Simulation summary

[B1WC] Pb3SnO6 [R-3], In substituting for Pb (In_Pb) (site 1 of 2), 8.33% In substitution: calculated largest energy gap near the Fermi level = 1.379 eV, highest spin magnetic moment among all atomic sites = 0.091 Bohr magnetons
[RS-DDH] β-magnesium molybdate, P substituting for O (P_O) (site 1 of 5), on 1 of 32 sublattice sites (remark: doubtful): calculated largest energy gap near the Fermi level = 2.856 eV; vs expt.: MgMoO4 (C2/m): optical gap = 4.97 eV (the energy at which the edge's Urbach tails converge, from 100 to 500 K, by optical absorption, on a single crystal)
[HSE12s] TlBr2I [P63/mmc], Cl substituting for I (Cl_I), on 1 of 8 sublattice sites: calculated largest energy gap near the Fermi level = 2.438 eV, calculated HOMO-LUMO energy gap ΔEHL = 2.438 eV
[DFT-HSE06] dimagnesium silicate [P-3m1], Ru substituting for Mg (Ru_Mg) (site 1 of 2), on 1 of 8 sublattice sites: calculated largest energy gap near the Fermi level = 3.405 eV, calculated HOMO-LUMO energy gap ΔEHL = 3.405 eV; vs expt.: undoped Mg2SiO4 (forsterite, Pnma): band gap = 8.7 eV (300 K, normal-incidence specular reflectance)
[DFT-PBEsol] Cd3S2Se [Fdd2], Cl substituting for Se (Cl_Se), on 1 of 4 sublattice sites: calculated largest energy gap near the Fermi level = 0.658 eV, calculated HOMO-LUMO energy gap ΔEHL = 0.000 eV
[DFT-HSE06] WMo3S2Te6 [Pmm2], neutral S antisite on the Te site (S_Te) (site 2 of 3), calculated in a cell of 24 atoms: calculated largest energy gap near the Fermi level = 0.758 eV, calculated HOMO-LUMO energy gap ΔEHL = 0.758 eV
[r2SCAN0] thortveitite-type scandium digermanate, Li substituting for Ge (Li_Ge), 25% Li substitution (remark: doubtful): calculated largest energy gap near the Fermi level = 3.124 eV
[DFT-HSE06] SrBi2O6 [P-31m], Y substituting for Sr (Y_Sr), on 1 of 6 sublattice sites: calculated largest energy gap near the Fermi level = 2.472 eV, calculated HOMO-LUMO energy gap ΔEHL = 0.000 eV; vs expt.: undoped SrBi2O6 (PbSb2O6 type, P-31m): band gap = 1.93 eV